Simulation summary

LaTaN$_{2}$O in Fmmm, +1.5% biaxial strain in the (100) plane | B3PW91 | calculated lowest direct band-gap energy E$_{dir}$: 1.994 eV; vs measured: unstrained LaTaN2O (alloy, Imma): band gap 2.0 eV (optical measurement)
Pb$_{3}$Sn$_{2}$BeTe$_{6}$ in C2/m | DFT (r2SCAN) | calculated lowest direct band-gap energy E$_{dir}$: 0.377 eV
Cu4Ni in I4/mmm | PET-OMat-S (machine-learned potential) | mean atomic volume: 11.5 Å^3/atom
Ba$_{2}$MnCrO$_{6}$ in Fm-3m, at 10 GPa | DFT (r2SCAN) | unit cell dimension a: 7.705 Å | calculated density: 6.935 g/cc | mean nearest-neighbor separation: 2.075 Å | average nearest-neighbor distance at the 6-coordinate Cr site: 1.944 Å
Au$_{2}$SnBi in P3m1 | SevenNet-l3i5 (machine-learned potential) | heat of formation: -0.12 eV/atom
CdHfN$_{2}$ in I4$_{1}$/amd | LAK | hole effective mass m$_{h}$* harmonically averaged over directions: 0.607 m_0
Co$_{3}$RuAg$_{6}$Cu$_{6}$ in Pm, +1% uniaxial strain along [100], other dimensions held | DFT-PBEsol | magnetic moment per atom: 0.33 μB per atom
TiWO$_{4}$ in C2/m | DFT (r2SCAN) | average W-site bond length (first coordination sphere): 1.893 Å
BaMg$_{6}$Cu$_{2}$Au$_{2}$ in Amm2 | DFT (r2SCAN) | calculated density: 5.790 g/cc | mean nearest-neighbor separation: 2.781 Å | unit cell dimension a: 4.444 Å | lattice parameter b: 7.694 Å | length of lattice vector c: 13.49 Å | average nearest-neighbor distance at the 8-coordinate Cu site: 2.767 Å
CdGa$_{2}$ in I4/mmm | PET-OMat-S (machine-learned potential) | bulk modulus K: 45 GPa
ordered Si$_{0.5}$Ge$_{0.375}$Sn$_{0.125}$ in Cmm2 | hybrid DFT (HSE06) (remark: doubtful) | extinction coefficient at 589 nm: 0.295
WO2 in Fm-3m | DFT (r2SCAN) | unit cell dimension a: 4.918 Å | calculated density: 12.05 g/cc | mean nearest-neighbor separation: 2.130 Å; vs measured: WO2 (monoclinic, P21/c): density 10.82 g/cm³ (X-ray density)
ordered Ba$_{0.25}$Ca$_{0.75}$O in Pm-3m | PBEsol+D3 | Poisson's ratio (Hill): 0.244 | aggregate compressional wave velocity V$_{P}$: 6.661 km s⁻¹ | speed of sound (shear waves, polycrystal): 3.874 km s⁻¹ | elastic Debye temperature θ$_{D}$: 511.9 K
WReSeS$_{3}$, freestanding sheet, +2% uniaxial strain along a shortest lattice vector | DFT-PBEsol (remark: doubtful) | work function φ: 4.12 eV
SrNiH$_{6}$ in R-3m | DFT-PBEsol | hole effective mass m$_{h}$* harmonically averaged over directions: 0.515 m_0 | shear modulus (VRH average): 25.72 GPa | E$_{VRH}$: 63.90 GPa | C$_{11}$: 83.08 GPa | C$_{12}$: 19.62 GPa
Re3Cr2 in P4/mmm | SCAN (remark: doubtful: it includes the strain energy of another functional's geometry) | heat of formation: 0.01 eV/atom
NiPt in Pmma, at 3 GPa | CHGNet 0.3.0 (machine-learned potential) | mean atomic volume: 13.2 Å^3/atom
MnAuLi in I4mm | PBEsol+DMFT | calculated band gap E$_{g}$: 0.00 eV
CaMgZnSi$_{2}$ in I-4m2, on the lattice of CaAgZnSi2 | hybrid DFT (HSE06) | bulk modulus K: 80 GPa
ordered Cd$_{0.2}$Zn$_{0.8}$Se$_{0.8}$Te$_{0.2}$ in R3m | DFT (r2SCAN) (remark: doubtful: the gap is so narrow that the bands may be inverted) | average electron effective mass: 0.09 m_0
Ni$_{4}$Sn$_{3}$Sb in Cm | DFT (r2SCAN) | heat of formation: -0.25 eV/atom
ZrSnPt$_{2}$S$_{8}$ in C2/m | DFT (r2SCAN) | heat of formation: -0.74 eV/atom
Nb$_{4}$W$_{3}$Mo$_{2}$ in P-3m1 | hybrid DFT (HSE06) | calculated band gap E$_{g}$: 0.00 eV
SrPdS$_{2}$O in Cmcm | DFT (r2SCAN) | mean atomic volume: 18.7 Å^3/atom